DFT results

HSE06@PBE gives NbTaO5 in Pmc21 (uniaxial [010] strain of +1.5%) a calculated smallest direct gap of 4.543 eV.
GGA-PBE gives FeBSe3 in R-3c (remark: doubtful) a crystal density of 5.986 g/cm3, an average nearest-neighbor distance of 2.041 Å, a lattice constant a of 5.907 Å, a length of lattice vector c of 16.72 Å and an average distance from the Se site to the atoms in its nearest-neighbour shell of 1.946 Å.
GGA-PBE predicts that Zn2Nb in Fd-3m has a lowest ω_opt(Γ) (< 0 if imaginary) of 90.41 1/cm.
PET-OMat-S+D3(BJ) (machine-learned potential) gives a two-dimensional crystal of SbScSe2Te (remark: without LO-TO splitting) a highest optical phonon frequency at Γ of 267 1/cm.
PET-OMat-S (machine-learned potential) predicts that Al8Ni4Y in I4/mmm has a polycrystalline shear modulus in the Voigt-Reuss-Hill approximation of 80.08 GPa, a Hill Young's modulus EH of 195.9 GPa, a c11 of 254.2 GPa, a c12 of 60.90 GPa, a c13 of 49.96 GPa and a c33 of 234.2 GPa.
MACE-MPA-0 (machine-learned potential) predicts that Pb3Sn9O16 in C222 has an E_form of -1.36 eV atom⁻¹.
PET-OMat-S (machine-learned potential) gives Hf2GeSiO8 in Pm (under +3% shear between [001] and [010]) an E(ε) − E(0) of 3.555 meV/atom and a shearing stress of 3.523 GPa.
PET-MAD-S 1.6 (machine-learned potential) predicts that Au2Cs2Br5F in Fmm2 has a lowest ω_opt(Γ) (< 0 if imaginary) of -36.38 1/cm.
r²SCAN gives CuPt-ordered GaInSb2 (under biaxial strain of -1.5% in the (0001) plane) a lowest ω_opt(Γ) (< 0 if imaginary) of 38.68 1/cm.
MACE-MPA-0 (machine-learned potential) gives SnInAu2Li4 in R3m a c44 of 20.44 GPa.
r²SCAN+rVV10 predicts that rock salt lead(II) telluride in Fm-3m has a cell volume per atom of 34.3 Å³ per atom. As measured, it has a volume of 29.18 Å³/atom (diffraction).
WC predicts that L12 Pt3Pd (remark: doubtful: it includes the strain energy of another functional's geometry) has an E_form of -0.02 eV atom⁻¹.